Simulation summary

* Sm2PtNiP2 [No. 26]: PBE lattice parameter along the a axis 4.016 Å, unit-cell edge length b 8.106 Å, lattice parameter c 6.994 Å
* B1 aluminum nitride: PBEsol lattice parameter along the a axis 4.045 Å, mass per unit volume 4.114 g cm⁻³, average nearest-neighbor distance 2.022 Å; vs observed: a = 4.045 Å (powder); AlN (P63mc): density 3.3 g/cm³ (ceramic, 99% purity)
* Pb2Zr2N3F3 [No. 47], 10 GPa: PBE lattice parameter along the a axis 4.004 Å, unit-cell edge length b 4.168 Å, lattice parameter c 8.581 Å, mass per unit volume 8.069 g cm⁻³, average nearest-neighbor distance 2.230 Å, minimum distance from F to its nearest neighbors 2.074 Å
* ordered Mg0.75Zn0.25Te [No. 215], (111) in-plane biaxial strain of +2%: PBE lattice parameter along the a axis 6.484 Å, mass per unit volume 3.955 g cm⁻³, average nearest-neighbor distance 2.757 Å, minimum distance from Mg to its nearest neighbors 2.815 Å, d_max from Mg to its first coordination shell 2.844 Å, out-of-plane strain ε⊥ for the (111) orientation -1.472 %
* AuAgO8Br2 [R3m]: PBE+D3(BJ) lattice parameter along the a axis 6.418 Å, lattice parameter c 26.30 Å, mass per unit volume 3.147 g cm⁻³, average nearest-neighbor distance 1.764 Å
* ordered In2S1.5Te1.5 [No. 8], (100) in-plane biaxial strain of -2%: PBE+D3(BJ) lattice parameter along the a axis 19.51 Å, unit-cell edge length b 3.953 Å, lattice parameter c 6.878 Å, mass per unit volume 5.923 g cm⁻³, average nearest-neighbor distance 2.605 Å, minimum distance from S to its nearest neighbors 2.450 Å
* Zr8FeCo3 [No. 21]: PBE lattice parameter along the a axis 5.607 Å, unit-cell edge length b 8.910 Å, lattice parameter c 8.911 Å
* ordered HgSe0.5Te0.5 [No. 115]: PBE lattice parameter along the a axis 4.574 Å, lattice parameter c 6.438 Å, mass per unit volume 7.491 g cm⁻³, average nearest-neighbor distance 2.771 Å, minimum distance from Hg to its nearest neighbors 2.745 Å, d_max from Hg to its first coordination shell 2.850 Å
* ordered Ga1.5Al0.5O3 [No. 146], (0001) in-plane biaxial strain of +0.8%: r2SCAN lattice parameter along the a axis 4.970 Å, lattice parameter c 13.25 Å, mass per unit volume 5.837 g cm⁻³, average nearest-neighbor distance 1.911 Å, minimum distance from Ga to its nearest neighbors 1.925 Å, d_max from Ga to its first coordination shell 2.096 Å
* Ti3AlN [No. 221]: PBE lattice parameter along the a axis 4.128 Å, mass per unit volume 4.358 g cm⁻³, average nearest-neighbor distance 2.235 Å, minimum distance from Al to its nearest neighbors 2.919 Å, d_max from Al to its first coordination shell 2.919 Å; vs observed: a = 4.11 Å (cubic antiperovskite)
* stannite Cu2HgGeS4 [I-42m], +1.5% uniaxial strain along [110]: r2SCAN lattice parameter along the a axis 5.552 Å, lattice parameter c 10.38 Å, mass per unit volume 5.484 g cm⁻³, average nearest-neighbor distance 2.307 Å, minimum distance from Ge to its nearest neighbors 2.253 Å, d_max from Ge to its first coordination shell 2.257 Å; vs observed: unstrained Cu2HgGeS4 (I-42m): a = 5.487, c = 10.542 Å (diffraction); unstrained Cu2HgGeS4 (tetragonal, low-temperature modification, I-42m): density 5.5339 g/cm³ (X-ray density)
* K4PbO4 [No. 2], 1 GPa: r2SCAN lattice parameter along the a axis 6.541 Å, unit-cell edge length b 6.543 Å, lattice parameter c 9.783 Å, mass per unit volume 3.881 g cm⁻³, average nearest-neighbor distance 2.330 Å, minimum distance from O to its nearest neighbors 2.073 Å; vs observed: K4PbO4 (P-1): a = 6.586, b = 6.584, c = 9.866 Å (diffraction, on the paper's own axes)